Simulation summary

r²SCAN+U predicts that Mg3MnO4 (I4/mmm) (remark: without LO-TO splitting) has a highest phonon wavenumber at q = 0 (without LO–TO splitting) of 520 cm^-1.

r²SCAN+rVV10 predicts that BaAgPS4 (I-4) (remark: has imaginary modes; without LO-TO splitting) has a highest phonon wavenumber at q = 0 (without LO–TO splitting) of 535 cm^-1.

r²SCAN+U predicts that Mg₆MnO₈ (Fm3̄m, No. 225) (remark: without LO-TO splitting) has a highest phonon wavenumber at q = 0 (without LO–TO splitting) of 622 cm^-1.

r²SCAN+U predicts that Mg₁₄ZnNiO₁₆ (Pmmm, No. 47) (remark: without LO-TO splitting) has a highest phonon wavenumber at q = 0 (without LO–TO splitting) of 629 cm^-1.

r2SCAN meta-GGA gives Zn2TeS (Cm) (remark: without LO-TO splitting) a highest phonon wavenumber at q = 0 (without LO–TO splitting) of 305 cm^-1.

r2SCAN meta-GGA gives Tb₂Cu(SO₄)₂(TeO₃)₂ (P1̄, No. 2) (remark: without LO-TO splitting) a highest phonon wavenumber at q = 0 (without LO–TO splitting) of 1189 cm^-1.

r²SCAN+rVV10 gives chalcopyrite AgInTe₂ (remark: without LO-TO splitting) a highest phonon wavenumber at q = 0 (without LO–TO splitting) of 168 cm^-1. In the lab, it shows a highest zone-centre phonon of 168 cm⁻¹ (far-infrared reflectivity).

r2SCAN meta-GGA predicts that Cu₂ZnSnSe₃S (P1, No. 1) (remark: without LO-TO splitting) has a highest phonon wavenumber at q = 0 (without LO–TO splitting) of 308 cm^-1.

r2SCAN meta-GGA predicts that CaH₄C₄O₆ (C222₁, No. 20) (remark: without LO-TO splitting) has a highest phonon wavenumber at q = 0 (without LO–TO splitting) of 3258 cm^-1.

r2SCAN meta-GGA gives MgZr4O9 (C2/m) (remark: without LO-TO splitting) a highest phonon wavenumber at q = 0 (without LO–TO splitting) of 764 cm^-1.

r²SCAN+rVV10 predicts that InS (R3m, No. 160) (remark: without LO-TO splitting) has a highest phonon wavenumber at q = 0 (without LO–TO splitting) of 296 cm^-1. When InS (Pnnm) is measured, the highest zone-centre phonon is 317.6 cm⁻¹ (single crystal, 300 K, Raman scattering).

r2SCAN meta-GGA predicts that AgSc(CO₃)₂ (C2/c, No. 15) (remark: without LO-TO splitting) has a highest phonon wavenumber at q = 0 (without LO–TO splitting) of 1567 cm^-1.